Compound; Symmetry; System; Functional; Remark; Result; experiment
NbWHfC₃; P3m1, trigonal; -; PET-OMat-S (machine-learned potential); -; energy of formation -0.48 eV per atom; -
ordered Ge₀.₆Si₀.₄; R3m, rhombohedral; (100)-plane biaxial strain: +1.5%; Tersoff (force field); -; volume 22.0 Å³ per atom; -
Al₂Ba; Fd3̄m, cubic; keeping the CaAl₂ lattice; revTPSS; -; calculated band gap 0.00 eV; -
orthorhombic BaF2; Pnma; -; PW91; -; calculated band gap 7.21 eV; BaF2 (Fm-3m): band gap = 10.5 eV
TiNb₂N₃; I4/mmm, tetragonal; keeping the Hf₂TiN₃ lattice; revTPSS; -; density of states within about 0.2 eV of the Fermi level 0.498 states/eV per atom; -
L10 VIr; P4/mmm; +1.5% biaxial strain in the (001) plane; revPBE; -; volume 14.3 Å³ per atom; unstrained VIr (P4/mmm): volume = 13.79 Å³/atom (diffraction)
Cr₂Ti₄CN; P3̄m1, trigonal; -; PET-OMat-S (machine-learned potential); -; bulk modulus 179 GPa; -
CuInF4; Cmmm; -; PBE; -; volume 14.6 Å³ per atom; -
InAl3PSbAs2; Amm2; -; RPBE; doubtful: the gap is so narrow that the bands may be crossed or inverted; calculated smallest direct gap 0.099 eV; -
NiPt3Pd2Au2; Fmm2; -; PBE; -; "lattice constant a 5.535 Å; lattice constant b 9.395 Å; lattice constant c 9.638 Å; density 16.58 g/cm³; mean distance to the nearest neighbour 2.739 Å; shortest distance from Ni to its first shell of neighbours 2.702 Å"; -
NbYCS; R3m, rhombohedral; -; PBEsol; -; "density of states within about 0.2 eV of the Fermi level 0.273 states/eV per atom; mean Fermi velocity 3.437 10⁵ m/s"; -
ordered Mg₀.₅Zn₀.₅O; R3̄m, rhombohedral; (0001)-plane biaxial strain: -0.8%; PET-OMAD-S (machine-learned potential); -; "energy relative to the unstrained cell 1.474 meV/atom; mean in-plane stress, positive in tension -3.119 GPa"; -
Hf6ZrC4N3; R3m; -; r2SCAN; -; volume 12.2 Å³ per atom; -
AlCo; P2₁3, cubic; (111)-plane biaxial strain: +1.2%; PET-OMat-S (machine-learned potential); -; volume 12.3 Å³ per atom; -
GeO₂; Fm3̄m, cubic; -; rigid-ion Morse (force field); -; energy relative to the rutile structure 756.6 meV/atom; -
ZnHgMgTe₃; Cm, monoclinic; -; AM05; doubtful: it includes the strain energy of another functional's geometry; energy relative to the P3m1 order with 33% unlike pairs 0.828 meV/atom; -
CrPSe4; -; sheet; PBE; -; net moment 0.50 μB per atom; -
Sr2HfTiO6; I4/m; -; PBEsol; -; "lattice constant a 5.601 Å; lattice constant c 8.052 Å; density 6.543 g/cm³; mean distance to the nearest neighbour 2.096 Å"; -
ordered W₀.₅Mo₀.₅Se₂; -; freestanding sheet; PET-OMat-S+D3(BJ) (machine-learned potential); without LO-TO splitting; top optical phonon 339 cm⁻¹; -
Nb₅TaN₆; C2/m, monoclinic; biaxially strained by +2% in the (001) plane, cell otherwise fixed; PBEsol; -; calculated band gap 0.00 eV; -
PbSc2B2O7; R32; -; vdW-DF-cx; doubtful; mean electron mass 1.92 electron masses; -
alpha-MnAs; P63/mmc; -; r2SCAN; -; "density 6.215 g/cm³; mean distance to the nearest neighbour 2.591 Å; lattice constant a 3.746 Å; lattice constant c 5.711 Å; mean distance from the As site to its 6 nearest neighbours 2.591 Å"; density = 6.18 g/cm³, a = 3.72 Å (hP4)
brownmillerite-type Fe₂Sr₂O₅; Ima2, orthorhombic; ↑↓↑↓ spin stacking of (100) planes; PBEsol; -; "largest spin moment on one atom 3.598 μB; energy relative to the ferromagnetic start -104.7 meV per Fe atom"; Fe2Sr2O5 (Pnma): ordered moment = 4.5 μB (for Fe, 77 K)
Os₂Bi₂O₇; Fd3̄m, cubic; (001)-plane biaxial strain: +1.5%; HSE06; -; calculated band gap 0.00 eV; -
Ca3CrReSe7; I4mm; -; PBEsol; -; "density of states within about 0.4 eV of the Fermi level 0.550 states/eV per atom; spin polarisation near the Fermi level 13.57 %; largest spin moment on one atom 2.925 μB"; -
hexagonal diamond Si; P63/mmc; +1.6% uniaxial strain along [0001]; modified Tersoff (force field); -; volume 20.3 Å³ per atom; unstrained Si (Fd-3m): volume = 20.02 Å³/atom (300 K, diffraction)
vacancy-ordered double perovskite PdCs₂Cl₆; -; -; GW (G₀W₀@PBE); -; calculated smallest direct gap 3.913 eV; -
Nb2FePt3; R-3m; -; PBEsol; not the ground state; volume 15.4 Å³ per atom; -
IrPt2NiSi4; Pm; -; PBEsol; -; density of states within about 0.2 eV of the Fermi level 0.249 states/eV per atom; -
SnSi3CGe3; Cm; +1.5% biaxial strain in the (010) plane, other dimensions held; PET-OMAD-S (machine-learned potential); -; "energy relative to the unstrained cell 5.363 meV/atom; mean in-plane stress, positive in tension 2.853 GPa"; -
Sn2Ge3C7; P3m1; -; SevenNet-0 (machine-learned potential); "doubtful: it relaxed to a cell whose proportions differ from the given one's by over 8%; without LO-TO splitting"; top optical phonon 1516 cm⁻¹; -
TaYO₄; P4̄m2, tetragonal; -; PBE0@PBE; -; calculated band gap 5.07 eV; TaYO4 (phase not stated): optical gap = 5.2 eV (luminescence excitation spectrum)